## barium metatitanate (BaTiO3) (space group Pm-3m), on the lattice of PbTiO3
MACE-MPA-0 (machine-learned potential) results
bulk modulus: 208 GPa
experiment: unstrained BaTiO3 (cubic perovskite, Pm-3m): bulk modulus 200 GPa

## Ag1 Y1 (space group Pm-3m)
MACE-MPA-0 (machine-learned potential) results
Voigt–Reuss–Hill shear modulus: 29.88 GPa
Hill Young's modulus EH: 77.14 GPa
single-crystal elastic constant C11: 92.32 GPa
single-crystal elastic constant C12: 46.09 GPa
single-crystal elastic constant C44: 35.47 GPa
polycrystalline Poisson's ratio ν (Hill average): 0.291
experiment: C11 102.4 GPa (300 K, experiment quoted from Morris et al. 2004), C12 54 GPa (300 K, experiment quoted from Morris et al. 2004), C44 37.2 GPa (300 K, experiment quoted from Morris et al. 2004)